DFT results

## Sn(SeO$_{4}$)$_{2}$ (space group P-3), (0001) face, against: water
r2SCAN meta-GGA results
semilocal ionization energy: 9.60 eV
E$_{vac}$ − E$_{CBM}$ (semilocal DFT): 6.77 eV

## yttrium nickel boride Y$_{3}$Ni$_{19}$B$_{10}$ (space group C2/m), (110) face, ISPIN = 1
r2SCAN meta-GGA results
work function Φ: 3.9 eV

## intermetallic Sr$_{2}$Cu$_{3}$Sn$_{5}$ (space group Ibam)
r2SCAN meta-GGA results
magnetic moment per atom: 0.0 Bohr magnetons per atom

## intermetallic Rh$_{2}$HfAl (space group I4/mmm), (102) face
r2SCAN meta-GGA results
surface formation energy: 2.2 J/m2

## tetragonal Nb$_{5}$Ge$_{3}$, (102) face
r2SCAN+rVV10 results
surface formation energy: 2.5 J/m2

## Li2CdGeO4 (space group Pmn21)
r2SCAN+rVV10 results
formation energy from the elements: -2.0 eV atom⁻¹

## barium indium arsenide Ba$_{3}$InAs$_{3}$ (space group Pnma)
derived from HSE06, and from the study of doping limits (r2SCAN, against HSE06's band edges) results
energy span from the hole-doping limit to the electron-doping limit: 1.39 eV

## sodium cadmium germanide NaCdGe (space group P2$_{1}$/c), (10-1) face
r2SCAN meta-GGA results
surface formation energy: 0.5 J/m2

## iron cobalt boride FeCo$_{2}$B (space group Pnma), (110) face
RPBE results
ΔE$_{ads}$ of undissociated H$_{2}$S at the RPBE level: -0.45 eV

## intermetallic HfMoTc (space group Imma)
r2SCAN meta-GGA results
ρ$_{calc}$: 11.90 g/cm³
energy relative to competing phases: 85 meV atom⁻¹
cohesive energy (E$_{coh}$): 6.37 eV atom⁻¹
Fermi-level density of states: 0.79 per eV per atom

## intermetallic Hf$_{3}$Co$_{2}$Au$_{3}$ (space group P-62m)
r2SCAN meta-GGA results
ρ$_{calc}$: 15.32 g/cm³
energy relative to competing phases: 16 meV atom⁻¹
cohesive energy (E$_{coh}$): 5.33 eV atom⁻¹
Fermi-level density of states: 0.50 per eV per atom

## yttrium indium selenide YInSe$_{2}$ (space group R-3m)
an optimally tuned hybrid with spin-orbit coupling results
computed band gap E$_{g}$: 1.4 eV

## actinium gallium nitride AcGaN (space group R-3m), (11-20) face
r2SCAN meta-GGA results
work function Φ: 2.9 eV

## holmium sulfide Ho$_{5}$S$_{7}$ (space group C2/m)
r2SCAN meta-GGA results
elongation of the equilibrium morphology: 1.02
particle flatness (Wulff model): 1.085
surface area fraction of the dominant form on the equilibrium crystal shape: 54 %
⟨γ⟩_Wulff: 0.71 J/m2
formation energy of a 5-nanometer particle: -2.261 eV atom⁻¹
sphericity (Wulff construction): 0.87

## sodium niobium telluride NaNb$_{2}$Te$_{4}$ (space group P3m1)
optB86b-vdW results
formation energy from the elements: -0.5 eV atom⁻¹

## lead titanium oxide PbTi$_{2}$O$_{6}$ (space group Pbcn), (311) face
r2SCAN meta-GGA results
ionization energy: 7.3 eV

## KMgAsO$_{4}$ (space group Pc), ISPIN = 1
r2SCAN meta-GGA results
ρ$_{calc}$: 3.00 g/cm³
cohesive energy (E$_{coh}$): 4.52 eV atom⁻¹

## zirconium titanium oxide ZrTi$_{2}$O$_{6}$ (space group P1)
DD-RSH-CAM with spin-orbit coupling results
computed smallest vertical gap relative to the band gap E$_{g}$, both from DD-RSH-CAM: 0.02 eV

## δ-SrSiO$_{3}$, H interstitial (H$_\text{i}$)
r2SCAN meta-GGA results
interstitial hydrogen binding energy: -2.36 eV
partial atomic volume of a single added H atom: 3.9 Å^3
total magnetic moment of the cell with one extra H atom relative to the pristine cell: 1 μB

## platinum bismuth telluride Pt$_{3}$Bi$_{4}$Te$_{2}$ (space group P3)
r2SCAN+rVV10 results
magnetic moment per atom: 0.0 Bohr magnetons per atom

## pyrochlore Bi$_{2}$Ir$_{2}$O$_{7}$, face: (1 1 1), rich: O
r2SCAN meta-GGA results
minimum surface energy among (111) terminations at the O-rich end of the chemical potential range: 0.77 J/m2
work function of the most stable (111) termination in the O-rich limit: 5.72 eV

## BaAu3Si (space group I4mm), (112) surface
RPBE results
ΔE$_{ads}$ of undissociated H$_{2}$O at the RPBE level: -0.51 eV

## titanium telluride Ti$_{5}$Te$_{4}$ (space group I4/m), (310) face
r2SCAN+rVV10 results
work function Φ: 4.0 eV

## lithium nickel manganese oxide Li$_{5}$Ni$_{3}$Mn$_{2}$O$_{10}$ (space group P1)
r2SCAN+U results
computed smallest direct band-gap energy E$_{g}$,dir: 0.79 eV

## Sc$_{2}$(HPO$_{3}$)$_{3}$ (space group Pnma)
r2SCAN meta-GGA results
average volume per atom: 12 Å3/atom
expt.: Sc2(HPO3)3 (P63/m): volume 13.52 Å³/atom (293 K, diffraction)

## zinc indium gallium oxide ZnInGaO$_{4}$ (space group R3m), Fe on the Ga site (Fe$_\text{Ga}$)
r2SCAN, against HSE06's band edges results
donor transition level below the conduction band minimum: 1.65 eV
trap depth of the deepest defect level, relative to the nearest band edge: 1.36 eV
defect-related photoluminescence (PL) peak energy: 0.76 eV
defect capture barrier E$_{b}$ (classical): 0.16 eV

## Hg$_{2}$CdTe$_{2}$S (space group Cmc2$_{1}$), O interstitial (O$_\text{i}$)
the study of a defect (r2SCAN+rVV10, against HSE06's band edges) results
defect formation energy at mid-gap under the most favorable growth conditions: 1.43 eV
interstitial E$_{f}$ at E$_{F}$ = E$_{g}$/2 (elemental chemical potential): -0.55 eV

## Cr3Rh7 (space group C2/m)
r2SCAN meta-GGA results
modulus of rigidity (G): 138 GPa
elastic modulus (E): 343 GPa

## zinc beryllium oxide Zn$_{2}$BeO$_{3}$ (space group Cc)
r2SCAN meta-GGA results
bulk modulus B: 169 GPa

## intermetallic RuRh$_{16}$Pt$_{7}$ (space group Cm)
r2SCAN meta-GGA results
magnetic moment per atom: 0.0 Bohr magnetons per atom

## hafnium titanium nitride HfTi$_{2}$N$_{2}$ (space group Immm), (011) face, slab: large
r2SCAN meta-GGA results
E$_{ads}$(F) from r2SCAN: -3.24 eV

## hafnium boride Hf$_{3}$B$_{4}$ (space group Immm)
r2SCAN+rVV10, for its lowest face results
specific surface energy: 2.37 J/m2
work function Φ: 3.99 eV